Calculated properties

r²SCAN run on Ir5 Si3 (R3̄m) finished: shear modulus of elasticity = 108 GPa, tensile modulus = 285 GPa
r²SCAN+U run on tungsten(VI) oxide (I23) finished: shear modulus of elasticity = 30 GPa, tensile modulus = 73 GPa
r²SCAN+U run on Bi2 Mg8 O11 (Aem2) finished: incompressibility = 107 GPa
HSE run on 3C-silicon carbide, wavelength: 589 finished: 589 nm refractive index calculated with the HSE06 hybrid functional = 2.50, optical birefringence at a wavelength of 589 nm based on the HSE06 electronic structure = 0.000
HSE run on Hg4 S4 Sr1 Te1 (C2) finished: computed bandgap = 1.42 eV
r²SCAN+U+rVV10 run on Cr1 F6 Li1 (R3̄) finished: incompressibility = 27 GPa
r²SCAN+rVV10 run on silicon dioxide (Cmc2₁), (1 1 0) surface, another cut (remark: may be polar) finished: surface formation energy = 1.67 J/m^2 [lab value: SiO2 (phase not stated): mean surface energy 0.3 J/m²]
r²SCAN run on tetragonal ruthenium sesquisilicide finished: cell volume per atom = 13.7 A^3/atom [lab value: volume 13.47 Å³/atom (diffraction)]
HSE run on Cs3 F12 O28 V13 (I4̄3m) finished: computed bandgap = 3.83 eV
r²SCAN+rVV10 run on BaIrO5 (P-1) finished: largest atomic magnetic moment = 0.24 Bohr magnetons, magnetic polarization J = 0.00 T, energy of the lowest non-ferromagnetic order relative to the ferromagnetic state = -26 meV per magnetic atom
r²SCAN+rVV10 run on Ge1 Hf1 (Cmcm) finished: formation energy per atom = -0.70 eV/atom
r²SCAN run on Ge3 Hf4 (I4̄3d), (3 1 0) surface finished: surface formation energy = 1.81 J/m^2
r²SCAN+U run on Cr2 O5 Ti1 (Cmcm) finished: magnetic moment per atom = 0.75 μB/atom
RPA, on RPBE's structures run on cherepanovite (rhodium monoarsenide), (0 1 1) surface, sites: 1 finished: adsorption energy ΔE_ads of O at the random-phase approximation (RPA) level = 1.48 eV, OH adsorption energy E_ads calculated within the random-phase approximation (RPA) = 0.40 eV, E_ads(O) − E_ads(OH) (RPA) = 1.08 eV
r²SCAN run on Hf1 Ni1 Sb1 (F4̄3m) finished: magnetic moment per atom = 0.00 μB/atom
r²SCAN+rVV10 run on Al1 Ba6 In5 K6 P12 (P2₁2₁2) finished: formation energy per atom = -0.82 eV/atom
RPA, on RPBE's structures run on cubic antiperovskite Ni₃ZnN, (1 0 0) surface, sites: 1 finished: CO adsorption energy E_ads calculated within the random-phase approximation (RPA) = -1.74 eV
r²SCAN+rVV10 run on O7 Se2 Tl2 (C2/c) finished: magnetic moment per atom = 0.00 μB/atom
r²SCAN+U+rVV10 run on V2W2O11 (C2/m) finished: computed bandgap = 1.57 eV
r²SCAN run on Al2 Ca1 O6 Th1 (P2₁/m) finished: formation energy per atom = -3.56 eV/atom
r²SCAN+U+rVV10 run on CuNiF6 (R-3) finished: computed smallest direct gap = 1.64 eV
GGA-PBEsol run on Nb3 O6 Sc1 (P6₃/mcm) finished: magnetic moment per atom = 0.00 μB/atom
HSE run on Gd1 Ge30 Na1 Se8 Te24 (Cm) finished: computed bandgap = 0.55 eV
r²SCAN+rVV10 run on Cu3P4S3I3 (Pnma) finished: formation energy per atom = -0.22 eV/atom
r²SCAN+rVV10 run on Cs2Sc6S9 (P-31m) finished: cell volume per atom = 23.9 A^3/atom
r²SCAN run on Zn4Sb2O9 (P-3c1) finished: formation energy per atom = -1.58 eV/atom
HSE run on Ba1 S2 Yb1 (R3̄m) finished: computed bandgap = 0.74 eV
r²SCAN run on ordered CuIn₀.₅Al₀.₅Se₁.₅S₀.₅ (P1), (1 1 1̄) surface finished: surface formation energy = 0.47 J/m^2
r²SCAN run on Al1 Li1 Mg1 Se5 Zn2 (P3m1) finished: ρ_calc = 4.24 g cm⁻³, cohesive energy = 3.28 eV/atom
r²SCAN run on NiAs-type platinum monobismuthide (P6₃/mmc) finished: cell volume per atom = 23.0 A^3/atom [lab value: volume 22.13 Å³/atom (diffraction)]
r²SCAN run on O4 Pd1 Ru1 (Cmmm), (1 1 1) surface finished: surface formation energy = 1.25 J/m^2
r²SCAN run on molybdenum diboride (C2/m) finished: magnetic moment per atom = 0.00 μB/atom